Within r2SCAN, fluorite-type Al₂Cu is found to have an electronic density of states near the Fermi level (within about 0.2 eV) of 0.265 states/eV per atom and an average vF of 11.92 10⁵ m/s.
B₃AlP₃As [P3m1] was studied in rSCAN (remark: doubtful: the gap is so narrow that the bands may be inverted), where its electron band mass equals 0.40 mₑ.
Within PET-OMAD-S (machine-learned potential), B3 aluminum phosphide is found to have a volume of 20.5 Å^3/atom.
Within PBEsol, Hg₃S₂Se [Imm2] is found to have a lowest optical-branch frequency at the BZ center (negative for an imaginary mode) of 22.63 cm^-1.
ZrP₂S₆ [Fdd2] was studied in revPBE, where its formation energy from the elements equals -0.75 eV per atom.
Y6InAlN8 [C2/m] (+1.5% uniaxial strain along [100], other dimensions held) was studied in PBEsol, where its ΔE vs. the undeformed cell equals 3.132 meV per atom and its σ_uniaxial (tensile > 0) equals 4.988 GPa.
Within PBE, Sr₃NiIrO₆ [R3̄c] is found to have a total magnetic moment per atom of 0.11 μ_B/atom.
ferruccite (sodium tetrafluoroborate) [Cmcm] was studied in LDA, where its calculated direct band gap equals 8.498 eV.
Within PET-OMat-S (machine-learned potential), PdCuSnBi [Pmm2] is found to have a formation energy from the elements of -0.15 eV per atom.
Within WC, NaLaZr₂O₆ [P4/mmm] is found to have a calculated direct band gap of 3.304 eV.
Within optB86b-vdW, Mn₃Al [I4/mmm] is found to have an electronic density of states near the Fermi level (within about 0.2 eV) of 0.994 states/eV per atom, an average vF of 2.510 10⁵ m/s, a DOS spin polarization near EF of -47.85 % and a largest local spin magnetic moment μ_spin of 2.450 Bohr magnetons.
In the lab, unstrained TiS2 (P-3m1) shows a volume of 19.14 Å³/atom (diffraction). Within PBE+D3(BJ), TiS2 [P-3m1] (-2.4% uniaxial strain along [1-100]) is found to have a volume of 17.7 Å^3/atom.
Within PBEsol, a 2D sheet of vanadium diselenide (under an in-plane biaxial strain of +2.4%) (remark: not the ground state) is found to have a DOS spin polarization near EF of -9.62 %, a largest local spin magnetic moment μ_spin of 0.522 Bohr magnetons, a ΔE vs. the undeformed cell of 9.954 meV per atom and a mean in-plane stress (σxx + σyy)/2 (negative in compression) of 1.951 N/m.
ordered MoSe₁.₇₅Te₀.₂₅ [Pm] (+1.5% equibiaxial strain in (001)) was studied in LDA (remark: doubtful), where its electron band mass equals 0.91 mₑ.
Within rev-vdW-DF2, nickel selenide [P4/nmm] is found to have an electronic density of states near the Fermi level (within about 0.2 eV) of 1.135 states/eV per atom, an average vF of 3.020 10⁵ m/s and a relative energy vs. the R3m polymorph of 85.81 meV per atom.
K₂VCS [P6̄m2] was studied in LDA, where its formation energy from the elements equals 0.18 eV per atom.